Computed values

1. rhombohedral Ti₃Te₂Se (R32): PBEsol+DMFT largest paramagnetic-state d-shell local moment at long times 0.088 Bohr magnetons, largest instantaneous d-shell magnetic moment 1.671 Bohr magnetons, mass enhancement factor 1.237
2. monoclinic TaCd₂N₃ (C2/m): SevenNet-0 (machine-learned potential) VRH shear modulus G 24.03 GPa, aggregate Young's modulus Y (VRH) 67.29 GPa, Poisson's ratio (Voigt–Reuss–Hill average) 0.400, speed of sound (longitudinal, polycrystalline) 3.886 km/s, polycrystalline shear wave velocity 1.585 km/s, Debye temperature (elastic) 227.4 K
3. tetragonal NiRh₅Ir₄ (P4/mmm): DFT-r2SCAN lattice parameter a 2.701 angstrom, c 18.73 angstrom, density 16.30 g/cc, average distance from each atom to its closest neighbor 2.658 angstrom, shortest Ni–X distance (X in the first shell) 2.571 angstrom, maximum first-shell bond length around nickel 2.701 angstrom
4. C3H3N7S3 (P-1), at 4.5 GPa: PBEsol+D3 hole effective mass (harmonic mean over directions) 2.067 m_0
5. tetragonal ordered Zr₀.₈Ti₀.₂Mg (P4/mmm), +1% (001) biaxial strain: DFT-r2SCAN mean atomic volume 21.3 Å³ per atom
6. orthorhombic HgLi₂SiSe₄ (Aem2): DFT-r2SCAN ΔEf -0.84 eV per atom
7. orthorhombic ordered Cs₂AuP₀.₅Sb₀.₅ (Amm2): optB88-vdW ΔEf -0.59 eV per atom
8. monoclinic C₇H₅F₂NO (P2₁), under 2 GPa: r2SCAN+D3(BJ) mean atomic volume 8.8 Å³ per atom [experiment: C7H5F2NO (P21) at ambient pressure: volume 10.34 Å³/atom (123 K, diffraction)]
9. tetragonal RhPdSc₂ (P4/mmm), in the Sc₂NiPd lattice: mTASK DOS within ~0.4 eV of EF 0.417 states/eV per atom
10. hexagonal GaS (P6₃/mmc), atoms initially in the NiAs-type arrangement: MVS avg. Fermi velocity vF 7.807 10⁵ m/s
11. bcc Fe (Im-3m), +3% biaxial strain in the (110) plane, other dimensions held: PBEsol+DMFT largest paramagnetic-state d-shell local moment at long times 1.821 Bohr magnetons, largest instantaneous d-shell magnetic moment 2.374 Bohr magnetons
12. LiBaYICl5 (P1): DFT-HSE06 theoretical electronic band gap 5.23 eV
13. tetragonal ordered NiWSi₁.₅Ge₀.₅ (P4mm), +3% shear deformation between [100] and [001]: DFT-HSE06 theoretical electronic band gap 0.00 eV
14. monoclinic CrTlIO₆ (C2), uud state: DFT-r2SCAN magnetization M 0.07 μ_B/atom
15. trigonal Rh₃Mn₂Sb (P3̄m1), -1.5% (0001) biaxial strain: mBEEF magnetization M 1.66 μ_B/atom
16. CuSF (C2/m): HSE12s theoretical electronic band gap 0.00 eV